Compound & Space group & Case & Functional & Volume per atom [A^3/atom] & experimental value \\
\hline
HoGa2 & P6/mmm & - & r²SCAN & 20.4 & volume 20.51 Å³/atom (diffraction) \\
HHoPdS & P4/nmm & - & r²SCAN & 14.4 & - \\
BaO$_6$RaSn$_2$ & P$\bar{6}$m2 & - & r²SCAN & 14.9 & - \\
Sn$_2$Te & P$\bar{3}$m1 & spin polarisation off & r²SCAN & 30.0 & - \\